Simulation summary

DFT-PBE run on ordered Sn0.125Ge0.125Si0.75 (P-42m, No. 111) finished: atomic volume = 22.5 Å³ per atom
DFT-PBEsol run on B4Co2MnNi (Pm, No. 6) finished: electronic DOS in a window of about ±0.2 eV centered on the Fermi energy = 0.431 states/eV per atom, spin polarization near EF = -23.08 %, largest local magnetic moment (spin contribution) = 0.940 μB
DFT-PBE run on B2CoFe (Pmn2_1, No. 31), +1.5% biaxial strain in the (001) plane, other dimensions held finished: computed bandgap = 0.00 eV
PET-OMat-S (machine-learned potential) run on Sc2YN3 (P-3m1), +1% biaxial strain in the (0001) plane finished: strain energy = 3.151 meV/atom, ⟨σ∥⟩ (tension positive) = 3.973 GPa
DFT-PBE run on Ag2Cu3InSn2 (Pm) finished: formation energy from the elements = 0.06 eV/atom
DFT (LDA) run on L12 Pd3Ti (Pm-3m, No. 221) finished: atomic volume = 14.1 Å³ per atom; vs lab value: volume 13.94 Å³/atom (diffraction)
r2SCAN+rVV10 run on NbMn2Al (Fm-3m), spins ferromagnetic finished: magnetic moment per atom = 1.06 μB per atom
DFT-PBEsol run on In2GaAl2As5 (R3m) finished: lattice constant a = 4.125 Å, c-axis length = 50.63 Å, mass density = 4.861 g/cm³, mean nearest-neighbour distance = 2.486 Å
DFT (LDA) run on manganese nickel nitride (Mn3NiN) (Pm-3m, No. 221), +1.5% uniaxial strain along [001] finished: computed bandgap = 0.00 eV
DFT-PBE run on ZnMn2O4 (I41/amd) (remark: not the ground state) finished: largest local magnetic moment (spin contribution) = 3.827 μB
PBE+D3(BJ) run on ordered Sn0.5Ge0.5Sb2Te4, isolated sheet, -1.6% uniaxial strain in its plane, at right angles to a shortest lattice vector finished: computed bandgap = 0.23 eV
MACE-MPA-0 (machine-learned potential) run on CoAg (P-6m2), -2% uniaxial strain along [11-20] finished: atomic volume = 14.6 Å³ per atom
PET-OMat-S (machine-learned potential) run on CHfN2Ti2 (P-3m1, No. 164) finished: single-crystal elastic constant C44 = 172.2 GPa, Poisson's ratio from the Hill-averaged bulk and shear moduli = 0.227, polycrystalline longitudinal sound velocity = 7.541 km s⁻¹, S-wave velocity of the polycrystalline material = 4.481 km s⁻¹, elastic Debye temperature θD = 672.5 K
DFT-PBEsol run on Ni5PtSi3 (Amm2, No. 38), -2.4% biaxial strain in the (001) plane finished: mass density = 9.289 g/cm³, mean nearest-neighbour distance = 2.273 Å, smallest first-neighbour distance of platinum = 2.330 Å, strain perpendicular to the (001) plane = 3.197 %
DFT-PBE run on Ni2SiY (P6_3/mmc, No. 194) finished: lattice constant a = 5.177 Å, c-axis length = 15.28 Å
optB88-vdW run on AsI2PbSc (P-6m2, No. 187) (remark: without LO-TO splitting) finished: highest Γ-point phonon frequency = 289 cm-1